Computed values

Compound, Symmetry, System, Theory, Remark, Result, measured
tetragonal SrMgS2, "P4/mmm, No. 123", -, HSE06, -, calculated energy gap 2.57 eV, -
monoclinic In2GaAlP4, "Cm, No. 8", (100) in-plane biaxial strain of -2.4%, M06, -, calculated energy gap 2.32 eV, "unstrained Al0.25Ga0.25In0.5P (alloy, F-43m): band gap 2.25 eV (disordered alloy, at direct-indirect crossover composition)"
chalcopyrite GaAlAs2, "I-42d, No. 122", -, GFN1-xTB (tight binding), -, structural energy difference relative to the R3m form -6.87 meV per atom, -
Si4GeSn3, Cm, -, r2SCAN, without LO-TO splitting, highest Γ-point phonon frequency 418 cm-1, -
hexagonal LuIr, "P63/mmc, No. 194", +1.2% uniaxial deformation along [0001], N12, -, volume per atom 21.3 Å³/atom, unstrained LuIr (Pm-3m): volume 18.50 Å³/atom (diffraction)
YMn2Zn, R3m, -, PET-OMat-S (machine-learned potential), -, lowest zone-center optical phonon frequency (negative if imaginary) 119.4 cm-1, -
cubic IrGe, "P213, No. 198", -, PET-MAD-S 1.6 (machine-learned potential), -, longitudinal wave speed c_L in a polycrystal 4.225 km/s; transverse elastic wave velocity in the polycrystal 1.989 km/s; Debye temperature Θ_D from the average sound velocity 272.2 K, "IrGe (orthorhombic MnP-type, Pnma): Debye temperature 158 K (ceramic, calorimetric, low-temperature specific heat fit below 6 K)"
CdBe4S4Se, R3m, -, PET-MAD-S 1.6 (machine-learned potential), -, volume per atom 16.8 Å³/atom, -
cubic Fr2BaSrF6, "Fm-3m, No. 225", -, PBEsol, -, volume per atom 23.4 Å³/atom, -
SrCaC2O6, R-3, -, DD-PBE0, -, calculated energy gap 8.87 eV, -
tetragonal YSc3Cu4, "P4/mmm, No. 123", -, PBEsol, -, volume per atom 17.4 Å³/atom, -
HfSc2B6, P6/mmm, -, MACE-MPA-0 (machine-learned potential), without LO-TO splitting, highest Γ-point phonon frequency 744 cm-1, -
MnTlAl2, I4/mmm, -, r2SCAN, not the ground state, volume per atom 18.0 Å³/atom, -
orthorhombic MgZnSn2O6, "Imm2, No. 44", -, r2SCAN, -, volume per atom 16.6 Å³/atom, -
TiHf2B6, P6/mmm, -, r2SCAN, -, phonon-limited basal-plane resistivity at 300 K 5.617 uOhm cm; c-axis resistivity due to electron-phonon scattering at 300 K 6.841 uOhm cm; λ_ep 0.126; mean free path l_e of conduction electrons at 300 K 39.78 nm, -
CaLi2In, Fm-3m, -, HISS+SOC, -, electronic density of states near the Fermi level (within about 0.2 eV) 0.498 states/eV per atom; avg. Fermi velocity v_F 5.275 10⁵ m/s, -